Calculated properties

## rutile SnO2 [P42/mnm]
r2SCANh results
electronic part of the relative permittivity (εel): 3.89
lowest optical phonon frequency at Γ: 125 cm^-1
highest zone-centre phonon wavenumber with the longitudinal-optical (LO) correction: 782 cm^-1
observed: electronic permittivity 4.05 (average over crystal directions)

## SrErCd4 [P6/mmm]
r2SCAN results
formation energy from the elements: -0.38 eV atom⁻¹

## LiZr2S4 [Fd-3m], (111) surface
r2SCAN+rVV10 results
surface energy: 0.81 J/m2

## Fe2VAl [Fm-3m]
r2SCAN, Reuss's bound at 300 K results
r2SCAN Reuss-averaged bulk modulus at room temperature: 232.1 GPa

## Cd2Si2SbAs3 [C2], temperature: 300
PBEsol results
maximum directional κ_lat at room temperature from the phonon BTE with PBEsol force constants: 5.35 W/m·K
average κL at room temperature without isotope scattering (PBEsol, phonon BTE): 4.87 W/m·K
4ph share of the total scattering rate of heat-carrying phonons in a PBEsol phonon BTE calculation at room temperature: 17.2 %
phonon mean free path at 50% cumulative lattice thermal conductivity at room temperature (BTE, PBEsol): 161.5 nm
a-axis lattice thermal conductivity at room temperature (BTE, PBEsol): 4.58 W/m·K
κL along b at room temperature (BTE, PBEsol): 4.71 W/m·K

## La2In3Sn3 [P4mm]
r2SCAN results
theoretical density: 7.38 g/cm^3
energy relative to competing phases: 2 meV/atom
cohesive energy per atom: 3.70 eV atom⁻¹
total density of states (TDOS) at EF: 0.52 per eV per atom

## MgCo2Tc2O8 [Imm2]
r2SCAN+U results
incompressibility: 141 GPa

## Zn2Sn2As3P [C2], gap: HSE06, wavelength: 589, thickness: 500
r2SCAN+rVV10 results
calculated Kane energy at the minimum direct band gap: 9.42 eV